DFT results

At the DFT (PBE) level, the (001) surface of ZrPtSi (Pnma) (3.8 Å film) shows a vacuum work function of 3.56 eV.
According to DFT (PBEsol), the (112̄0) TaSi₂C₃ surface (P3m1) (film thickness 9.5 Å) has a vacuum work function of 4.23 eV.
At the revTPSS level, a nanosheet of SnGeBi₄Se₈ (Cm) (2L) (remark: doubtful) shows a vacuum work function of 5.62 eV.
At the DFT (PBEsol) level, a (010) slab of scandium manganese nickel phosphide ScMnNi₂P₂ (Pmc2₁) (film thickness 6.9 Å) shows a vacuum work function of 3.13 eV.
According to DFT (PBE), a (001) slab of ruthenium palladium nickel germanide RuPd₂NiGe₂ (P4̄m2) (film thickness 13.0 Å) has a vacuum work function of 4.65 eV.
At the DFT (PBE) level, a (001) slab of Au₄Cu intermetallic (C2/m) (film thickness 17.5 Å) shows a vacuum work function of 4.99 eV.
According to r2SCAN meta-GGA, the (010) LaAsTe surface (Pnma) (film thickness 6.2 Å) has a vacuum work function of 4.06 eV.
According to DFT (PBEsol), a (112̄0) slab of RhCo intermetallic (P6̄m2) (film thickness 6.5 Å) has a vacuum work function of 4.54 eV.
At the DFT (PBEsol) level, a (110) slab of tungsten molybdenum nitride WMoN (I4₁md) (film thickness 6.0 Å) shows a vacuum work function of 4.30 eV.
According to DFT (PBEsol), a (100) slab of MnP (manganese phosphide) (Pnma) (film thickness 7.7 Å) has a vacuum work function of 4.90 eV.
At the r2SCAN meta-GGA level, a (111)-oriented film of CeSn₃ intermetallic (thickness ~8 Å, Y replacing the outermost Ce atoms) shows a vacuum work function of 4.05 eV.
At the optB88-vdW level, a (001) slab of Zn₂Al₃ intermetallic (Immm) (film thickness 14.1 Å) shows a vacuum work function of 4.30 eV.
As measured, the (0001) surface of Co (P63/mmc) has a work function of 5.2 eV (single crystal, (0001) face, angle-resolved photoemission). According to r2SCAN meta-GGA, the (0001) surface of hcp Co (P63/mmc) (6.0 Å film) has a vacuum work function of 5.08 eV.
As measured, CoSi (P213) has a work function of 4.87 eV (polycrystal). At the rVV10 level, the (001) B20 cobalt monosilicide surface (film thickness 13.3 Å) shows a vacuum work function of 4.72 eV.
According to r2SCAN+rVV10, the (100) surface of NiCu5 (C2/m) (8.2 Å film) has a vacuum work function of 4.93 eV.
According to r2SCAN meta-GGA, a Cd(In) center (site 4 of 4) in a sheet of ordered InSe₀.₇₅S₀.₂₅ (25% Cd-doped) (remark: doubtful) has a vacuum work function of 6.05 eV.
According to DFT (PBEsol), the (110) ordered TaGa₀.₅Al₀.₅ surface (Pmmm) (film thickness 4.6 Å) has a vacuum work function of 4.92 eV.
According to optB88-vdW, a sheet of TaMoS4 (Cm) (1 layer) has a vacuum work function of 6.20 eV.
When the (0001) surface of Ti (P63/mmc) is measured, the work function is 4.45 eV ((0001) face). According to DFT (PBE), the (0001) α-titanium surface (film thickness 15.8 Å) has a vacuum work function of 4.49 eV.
According to revPBE, the (112̄0) L11 PtPd surface (R3̄m) (film thickness 9.6 Å) has a vacuum work function of 4.91 eV.
At the DFT (PBEsol) level, the (100) ordered NbAs₀.₅P₀.₅ surface (Imm2) (film thickness 10.0 Å) shows a vacuum work function of 4.62 eV.
At the DFT (PBE) level, the (100) surface of FeB-type TiSi (Pnma) (9.8 Å film) shows a vacuum work function of 2.98 eV.
According to DFT-LDA, a (100) slab of PtNi₆ intermetallic (C2/m) (film thickness 9.9 Å) has a vacuum work function of 5.09 eV.
At the revPBE+D3(BJ) level, a Ga(Se)⁰ center in a sheet of GaSe (gallium selenide) (supercell of 36 atoms) (remark: doubtful) shows a vacuum work function of 4.70 eV.
At the DFT (PBE) level, the (110) surface of CoNiAl2 (P4/mmm) (4.0 Å film) shows a vacuum work function of 4.72 eV.
Experimentally, NiSi2 (Fm-3m) has a work function of 5.03 eV. At the DFT (PBE) level, a (111) slab of NiSi₂ (nickel disilicide) (Fm3̄m) (film thickness 9.3 Å) shows a vacuum work function of 4.46 eV.
According to DFT (PBEsol), a (110) slab of lanthanum iridium phosphide LaIrP (I4₁md) (film thickness 7.3 Å) has a vacuum work function of 3.51 eV.
At the DFT (PBE) level, a (100) slab of platinum nickel silicide PtNiSi₂ (Pmn2₁) (film thickness 7.0 Å) shows a vacuum work function of 4.83 eV.
According to RPBE, the (010) ordered Zr₀.₅Ti₀.₅Si surface (Pmc2₁) (film thickness 10.4 Å) has a vacuum work function of 3.33 eV.
When NbSe2 (P63/mmc) is measured, the work function is 5.9 eV. At the DFT (PBE) level, a nanosheet of 3R-niobium diselenide (1L) shows a vacuum work function of 5.49 eV.
At the rev-vdW-DF2 level, a nanosheet of MoPI (P6₃mc) (3L) (remark: doubtful) shows a vacuum work function of 3.62 eV.
At the PW91 level, a (112̄0) slab of manganese palladium telluride MnPdTe₂ (P3̄m1) (film thickness 8.3 Å) shows a vacuum work function of 4.64 eV.